Simulation summary

Crystal  Space group  Case  Theory  Result  experiment
SrSnS2  Pc  -  vdW-DF-cx  formation energy from the elements -1.39 eV atom⁻¹  -
O₂PbTl₂  Cmcm  -  r2SCAN+rVV10  formation energy from the elements -0.90 eV atom⁻¹  -
Co₅La  Cmmm  -  r²SCAN  maximum local magnetic moment 1.87 Bohr magnetons; unsigned degree of spin polarisation at EF 60 %; energy of the lowest non-ferromagnetic order relative to the ferromagnetic state 139 meV per magnetic atom  Co5La (P6/mmm): ordered moment = 1.76 μB (for Co, 293 K, time-of-flight neutron powder diffraction)
Cs2NaIrF6  Fm-3m  -  r²SCAN  formation energy from the elements -2.54 eV atom⁻¹  -
CaNaO₃Sc  C2/m  -  r²SCAN  modulus of rigidity 81.4 GPa; Young's modulus (Y) 199 GPa  -
Al₅H₂₆K₁₀Na₅  Imm2  -  r²SCAN  formation energy from the elements -0.30 eV atom⁻¹  -
AsCuMg  Pnma  -  HSE  formation energy from the elements -0.47 eV atom⁻¹  -
GdGeRh₂Si  P4/nmm  -  r²SCAN  maximum local magnetic moment 7.14 Bohr magnetons; spontaneous magnetization 0.00 T; unsigned degree of spin polarisation at EF 0.0 %; energy of the lowest non-ferromagnetic order relative to the ferromagnetic state -31 meV per magnetic atom  -
AsB₄P₃  P4̄3m  -  r²SCAN  calculated direct band gap 1.40 eV  -
Cs₂Ga₂SeTe₃  Imm2  -  r²SCAN  mass density 4.35 g/cm^3; cohesive energy per atom 2.98 eV atom⁻¹  -
silicon ditelluride  C222  -  rev-vdW-DF2  net spin moment 0.00 μ_B/atom  -
Br₆Cs₂NbV  P3̄m1  -  r2SCAN+rVV10  atomic volume 31.0 Å³/atom  -
Fe₄Si₄YZr  P4/mmm  -  r²SCAN  net spin moment 1.01 μ_B/atom  -
CuLi₅PbTl₂  P3m1  no spin  r²SCAN  atomic volume 18.1 Å³/atom  -
Pa₄Sb₃  I4̄3d  -  r²SCAN  mass density 10.80 g/cm^3; signed distance to the hull of all other phases (positive above) 85 meV/atom; cohesive energy per atom 5.22 eV atom⁻¹; total density of states (TDOS) at EF 1.21 per eV per atom  -
iron diarsenide  Pnnm  -  GGA-PBE  net spin moment 0.00 μ_B/atom  -